Calculated properties

compound & symmetry & lab value & functional & result \\
\hline
Mo$_{2}$CaO$_{4}$ & I$\bar{4}$m2, No. 119 & - & hybrid DFT (HSE06) & calculated smallest direct band-gap energy E$_{g}$,dir 2.27 eV; density ρ 5.83 g/cc; ΔE vs. competing phases 131 meV per atom \\
CdMgLi$_{2}$P$_{2}$ & P$\bar{4}$m2, No. 115 & - & HSE06+D3 & calculated smallest direct band-gap energy E$_{g}$,dir 2.20 eV; calculated fundamental gap including spin–orbit effects 1.96 eV; density ρ 3.41 g/cc; ΔE vs. competing phases 1 meV per atom \\
WFe$_{2}$O$_{6}$ & Pbcn, No. 60 & - & hybrid DFT (HSE06) & calculated smallest direct band-gap energy E$_{g}$,dir 2.97 eV \\
ordered Mg$_{0.75}$Hg$_{0.25}$S & P$\bar{4}$3m, No. 215 & - & hybrid DFT (HSE06) & calculated smallest direct band-gap energy E$_{g}$,dir 3.02 eV; calculated fundamental gap including spin–orbit effects 2.98 eV \\
YMoB4 & Pbam & band gap 0.28 eV (resistivity vs temperature) & DFT (r2SCAN) & calculated smallest direct band-gap energy E$_{g}$,dir 0.46 eV \\
CeBaO$_{3}$ & Pnma, No. 62 & band gap 4.1 eV (optical absorption), density 6.355 g/cm³ (perovskite type, X-ray cell volume) & hybrid DFT (HSE06) & calculated smallest direct band-gap energy E$_{g}$,dir 4.18 eV; density ρ 6.39 g/cc; ΔE vs. competing phases -39 meV per atom \\
cubic Mo$_{2}$HfO$_{8}$ & P2$_{1}$3, No. 198 & - & hybrid DFT (HSE06) & calculated smallest direct band-gap energy E$_{g}$,dir 5.09 eV \\
HfCuTlSe$_{3}$ & Cmcm, No. 63 & - & r²SCANh & calculated smallest direct band-gap energy E$_{g}$,dir 1.31 eV; calculated fundamental gap including spin–orbit effects 1.23 eV; density ρ 7.91 g/cc; ΔE vs. competing phases -15 meV per atom \\
BiSrSe$_{2}$F & P4/nmm, No. 129 & - & HSE06+D3 & calculated smallest direct band-gap energy E$_{g}$,dir 0.91 eV; calculated fundamental gap including spin–orbit effects 0.39 eV; density ρ 6.54 g/cc; ΔE vs. competing phases 18 meV per atom \\
GaZnAgTe$_{3}$ & P$\bar{4}$, No. 81 & - & hybrid DFT (HSE06) & calculated smallest direct band-gap energy E$_{g}$,dir 1.20 eV; calculated fundamental gap including spin–orbit effects 0.96 eV \\
ReSi$_{7}$O$_{16}$ & P1, No. 1 & - & hybrid DFT (HSE06) & calculated smallest direct band-gap energy E$_{g}$,dir 2.31 eV \\
ordered Sr$_{0.8}$Ca$_{0.2}$O & I4/m, No. 87 & - & hybrid DFT (HSE06) & calculated smallest direct band-gap energy E$_{g}$,dir 4.98 eV \\